DFT results

[HSE06 hybrid DFT] TiGa₂Al (space group I4̄m2, #119) (remark: without LO-TO splitting): top optical phonon = 302 cm⁻¹
[PET-MAD-S 1.6 (machine-learned potential)] CsBeP (space group P6̄m2, #187) (remark: without LO-TO splitting): top optical phonon = 565 cm⁻¹
[MACE-MPA-0 (machine-learned potential)] VSb₂ (vanadium diantimonide) (space group I4/mcm, #140), using the FeSb₂ cell parameters (remark: without LO-TO splitting): top optical phonon = 206 cm⁻¹
[rVV10] SnTeH₂ (space group R3̄m, #166) (remark: without LO-TO splitting): top optical phonon = 1061 cm⁻¹
[PET-OMat-S (machine-learned potential)] KAgC₂ (space group P4/mmm, #123) (remark: without LO-TO splitting): top optical phonon = 1960 cm⁻¹ [expt.: highest zone-centre phonon 1963 cm⁻¹ (Raman)]
[SevenNet-0 (machine-learned potential)] TiRuCoGa (space group F4̄3m, #216) (remark: without LO-TO splitting): top optical phonon = 192 cm⁻¹
[r2SCAN meta-GGA] Ir₇Ga (space group Fm3̄m, #225) (remark: without LO-TO splitting): top optical phonon = 215 cm⁻¹
[r2SCAN+rVV10] SnPbSeTe (space group P6₃mc, #186) (remark: without LO-TO splitting): top optical phonon = 192 cm⁻¹
[GGA-PBEsol] Cu₂InGaTe₄ (space group I4̄, #82), +2.25% biaxial strain in (110), no Poisson relaxation (remark: without LO-TO splitting): top optical phonon = 183 cm⁻¹
[r2SCAN+D3(BJ)] ClF (chlorine monofluoride) (space group P2₁/c, #14), P = 6 GPa (remark: without LO-TO splitting): top optical phonon = 687 cm⁻¹
[r2SCAN meta-GGA] In₂Ga₃P₂As₃ (space group Imm2, #44), biaxial ε∥ = +1%, (001) plane (remark: without LO-TO splitting): top optical phonon = 343 cm⁻¹
[WC] Cs₂TaOBrF₄ (space group I4mm, #107) (remark: without LO-TO splitting): top optical phonon = 905 cm⁻¹
[r2SCAN meta-GGA] MgPt₅ (space group Cmmm, #65) (remark: without LO-TO splitting): top optical phonon = 289 cm⁻¹
[r2SCAN meta-GGA] ilmenite lithium niobate, biaxial ε∥ = +1%, (0001) plane (remark: without LO-TO splitting): top optical phonon = 780 cm⁻¹ [expt.: unstrained LiNbO3 (R-3): highest zone-centre phonon 738 cm⁻¹ (powder, Raman scattering)]
[HSE06 hybrid DFT] Na₂AgAuSe₂ (space group P6̄m2, #187) (remark: without LO-TO splitting): top optical phonon = 182 cm⁻¹
[HSE06 hybrid DFT] TiV2Ga3 (space group Cmmm), -1.2% uniaxial strain along [010] (remark: without LO-TO splitting): top optical phonon = 321 cm⁻¹
[SevenNet-0 (machine-learned potential)] Cu₂MnSiSe₄ (space group I4̄2m, #121) (remark: without LO-TO splitting): top optical phonon = 360 cm⁻¹
[PBEsol+D3] Rb2NaAuO (space group P4/mmm) (remark: without LO-TO splitting): top optical phonon = 447 cm⁻¹
[r2SCAN meta-GGA] In2Al2As3Sb (space group R3m), +3% uniaxial strain along [1-100] (remark: without LO-TO splitting): top optical phonon = 357 cm⁻¹
[PET-MAD-S 1.6 (machine-learned potential)] Hf₃NbC₄ (space group P4/mmm, #123) (remark: without LO-TO splitting): top optical phonon = 636 cm⁻¹
[SevenNet-0 (machine-learned potential)] ZrNiCdAl (space group P6̄m2, #187) (remark: without LO-TO splitting): top optical phonon = 302 cm⁻¹
[PET-OMAD-S (machine-learned potential)] CuAgZnGeS₄ (space group I4̄, #82), +3.38% shear, axes [110] and [001] (remark: without LO-TO splitting): top optical phonon = 359 cm⁻¹
[MACE-MPA-0 (machine-learned potential)] Ir2Si (space group Fm-3m) (remark: without LO-TO splitting): top optical phonon = 321 cm⁻¹
[r2SCAN meta-GGA] SrInClBr₂ (space group P2₁/m, #11), biaxial ε∥ = -1.2%, (001) plane (remark: without LO-TO splitting): top optical phonon = 190 cm⁻¹